C16H12N2O2 (P-1): theory against experiment

Volume: calculated: r2SCAN+rVV10 8.85 Å³/atom | measured: 9.50 Å³/atom (295 K, diffraction)